We ran SCAN on ordered Hf0.5Zr0.25Ti0.25O2 (#25) (remark: doubtful) and found that its electron effective mass is 3.37 mₑ.
When ordered Ga0.5Al1.5O3 (#146) (+1.5% biaxial strain in the (11-20) plane, other dimensions held) is calculated with DFT-PBEsol, the electron effective mass is 0.36 mₑ.
We ran DFT-r2SCAN on Hf2Si3C5 (#156) and found that its electron effective mass is 0.74 mₑ.
We ran DFT-r2SCAN on Tl2SeBr6 (#225) and found that its electron effective mass is 0.36 mₑ.
When Pb2TiSnO6 (#123) is calculated with DFT-PBE (remark: doubtful), the electron effective mass is 0.75 mₑ.
When ordered Mg0.4Zn0.6O (#166) (+2% uniaxial strain along [11-20], other dimensions held) is calculated with DFT-PBE, the electron effective mass is 0.24 mₑ.
When ordered Al0.5In0.5GaS3 (#146) (-1.5% uniaxial strain along [11-20]) is calculated with DFT (LDA), the electron effective mass is 0.12 mₑ.
When indium gallium zinc oxide (#160) (+2% uniaxial strain along [11-20], other dimensions held) is calculated with AM05, the electron effective mass is 0.18 mₑ. When unstrained InGaZnO4 (R-3m) is measured, the electron mass is 0.2 m_e (Seebeck coefficient against carrier density).
We ran DFT (LDA) on Cs2PbSnBr6 (#225) (+1.6% uniaxial strain along [001], other dimensions held) and found that its electron effective mass is 0.12 mₑ.
When YGa2N3 (#156) is calculated with DFT-r2SCAN, the electron effective mass is 0.17 mₑ.
We ran PBE+D3(BJ) on silver aluminum disulfide (#156) (+2% uniaxial strain along [1-100], other dimensions held) and found that its electron effective mass is 0.19 mₑ.
We ran DFT-r2SCAN on Na2PdI6 (#139) (remark: doubtful: the gap is so narrow that the bands may be inverted) and found that its electron effective mass is 0.10 mₑ.